Simulation summary

We ran PBEsol+D3(BJ) on Li2S (P42/mnm) and found that its hole mass (harmonic mean over directions) is 0.816 m_e.

We ran PBE on Zn4SnGeSi2N8 (P1) (-3% biaxial strain in the (001) plane, other dimensions held) and found that its energy relative to the unstrained cell is 28.57 meV/atom and its mean in-plane stress, positive in tension is -13.73 GPa.

We ran PBEsol on TiTaNbRu3 intermetallic (#25) (P = 2 GPa) and found that its density of states within about 0.4 eV of the Fermi level is 0.788 states/eV per atom.

We ran optB88-vdW on YAlO3 (yttrium orthoaluminate) (#155) and found that its volume is 12 Å³ per atom. Measurements on YAlO3 (P63/mmc) find a volume of 12.34 Å³/atom (diffraction).

When Mg2CdCaTe4 (Cm) is calculated with r²SCAN (remark: doubtful), the hole mass (harmonic mean over directions) is 0.699 m_e.

We ran PBE+D3(BJ) on Sn3ZnO4 (tin zinc oxide) (#99) and found that its mean electron mass is 0.48 electron masses.

When Mo4N3 (I4/mmm) is calculated with PBE, the density of states within about 0.2 eV of the Fermi level is 0.889 states/eV per atom.

When C11b Cr2Al (#139) is calculated with r²SCAN, the energy of formation is 0.0 eV per atom. In experiments on it, the formation enthalpy is -32.7 kJ/mol (C11).

We ran PBE on Ba2SrZr3O9 (Pmm2) and found that its mean electron mass is 0.52 electron masses.

When AsI3 (arsenic triiodide) (#148) is calculated with rev-vdW-DF2, the theoretical smallest direct gap is 1.957 eV.

We ran r²SCAN+D3(BJ) on GaBNAs (#187) (remark: without LO-TO splitting) and found that its top optical phonon is 936 cm⁻¹.

When TiGe (P63/mmc) is calculated with LDA (remark: without LO-TO splitting), the top optical phonon is 340 cm⁻¹.

We ran PBEsol on Ba2SrTi3O9 (Amm2) and found that its hole mass (harmonic mean over directions) is 1.144 m_e.

When hexagonal La2O3 (P-3m1) (+1% biaxial strain in the (0001) plane, other dimensions held) is calculated with PBE+D3(BJ), the energy relative to the unstrained cell is 3.315 meV/atom and the mean in-plane stress, positive in tension is 3.143 GPa.

When In3GaO6 (indium gallium oxide) (#146) ((0001)-plane biaxial strain: +2%) is calculated with LDA, the mean electron mass is 0.17 electron masses.

We ran rev-vdW-DF2 on WReTe4 (P-6m2) (remark: without LO-TO splitting) and found that its top optical phonon is 231 cm⁻¹.

We ran PBE on Ta3GeO8 (I-42m) (on the lattice of Zr3GeO8) and found that its mean distance to the nearest neighbour is 1.982 Å and its mean distance from the Ta site to its first shell of neighbours is 2.123 Å.

We ran PBEsol on alpha-ditungsten carbide (#164) ((0001)-plane biaxial strain: -0.8%) and found that its strain normal to the (0001) plane is 0.771 %.

When ZrNiB (zirconium nickel boride) (#59) is calculated with PBE, the energy of formation is -0.6 eV per atom.

When LiPd2Cd (Fm-3m) is calculated with r²SCAN (remark: without LO-TO splitting), the top optical phonon is 329 cm⁻¹.

When In2PAs (#115) is calculated with PBEsol, the lowest optical phonon at the zone centre (negative if imaginary) is 63.56 cm⁻¹.

We ran MACE-MPA-0 (machine-learned potential) on HfZrO4 (Pmmn) (-1.6% biaxial strain in the (001) plane) and found that its energy relative to the unstrained cell is 10.14 meV/atom and its mean in-plane stress, positive in tension is -8.998 GPa.

We ran PBEsol on MnCoPt4Al2 intermetallic (#166) (P = 10 GPa) and found that its net moment is 0.7 μB per atom.

When Y3CF5 (#189) (P = 6 GPa) is calculated with r²SCAN, the lattice constant a is 6.394 Å, the lattice constant c is 3.400 Å, the density is 5.155 g/cm³, the mean distance to the nearest neighbour is 2.272 Å, the shortest distance from Y to its first shell of neighbours is 2.231 Å and the longest distance from Y to its first shell of neighbours is 2.252 Å.

When CsLiCuF4 (cesium lithium copper fluoride) (#123) is calculated with rVV10, the volume is 16 Å³ per atom.

We ran PBEsol on rhombohedral perovskite BiAlO3 ((0001)-plane biaxial strain: -1%) and found that its lattice constant a is 5.306 Å, its lattice constant c is 13.29 Å, its density is 8.727 g/cm³, its mean distance to the nearest neighbour is 1.969 Å, its shortest distance from O to its first shell of neighbours is 1.872 Å and its longest distance from O to its first shell of neighbours is 1.946 Å. As measured, unstrained BiAlO3 (perovskite, R3c) has a density of 8.201 g/cm³ (from unit-cell volume). As measured, unstrained BiAlO3 (trigonal, R3c) has a = 5.375, c = 13.393 Å.

When TiOS (#65) is calculated with vdW-DF-C09, the theoretical band gap is 0.0 eV.

When CuAu-ordered InGaSb2 is calculated with PET-OMAD-S+D3(BJ) (machine-learned potential) (remark: without LO-TO splitting), the top optical phonon is 211 cm⁻¹.

We ran TPSS on Ti2PtPdSi4 (titanium platinum palladium silicide) (#6) and found that its density of states within about 0.2 eV of the Fermi level is 0.280 states/eV per atom.

When Ge7Si3 (R3m) (at 1 GPa) is calculated with PBE0, the theoretical band gap is 1.6 eV.

When Ta2TiVC4 (C2/m) (-2% uniaxial strain along [010]) is calculated with PBEsol, the density of states within about 0.2 eV of the Fermi level is 0.398 states/eV per atom, the energy relative to the unstrained cell is 6.718 meV/atom and the uniaxial stress, positive in tension is -10.54 GPa.

When Pt3NiGe2Si2 (#6) (under uniaxial strain of +1.2% in the [001] direction) is calculated with PBEsol, the lattice constant a is 5.502 Å, the lattice constant b is 7.154 Å, the lattice constant c is 6.063 Å, the density is 11.76 g/cm³, the mean distance to the nearest neighbour is 2.404 Å and the shortest distance from Si to its first shell of neighbours is 2.347 Å.